DFT results

With HSE06 hybrid DFT, we obtain for a (001) slab of Ir3Co4 [P-1] (slab thickness = 11.6 Å) (remark: doubtful) a work function of 4.84 eV.
With DFT-LDA, we obtain for a (100) slab of CaPtPdGa2 [P4/nmm] (slab thickness = 6.1 Å) a work function of 3.72 eV.
Calculations on a (101) slab of Y5RuIr4 [P4/mmm] (slab thickness = 13.3 Å) with DFT (PBEsol) yield a work function of 3.52 eV.
Calculations on the (111) surface of L12 TiAl3 [Pm-3m] (6.8 Å film) with DFT (PBEsol) yield a work function of 4.59 eV.
In experiments on TiTe2 (1T-CdI2 type, P-3m1), the work function is 5.5 eV ((001) face, very-low-energy electron diffraction). With rVV10, we obtain for a nanosheet of TiTe2 [R-3m] (4-layer-thick film) a work function of 5.02 eV.
Calculations on a (11-20) slab of In5P4As [R-3m] (slab thickness = 5.8 Å) with DFT (PBEsol) yield a work function of 4.66 eV.
Calculations on a (0001) slab of Ti2Pt3Zn2 [R-3m] (slab thickness = 13.2 Å) with HSE06 hybrid DFT yield a work function of 4.42 eV.
With DFT (PBEsol), we obtain for the (010) surface of Mn2Co3Si [Cmmm] (11.9 Å film) a work function of 4.79 eV.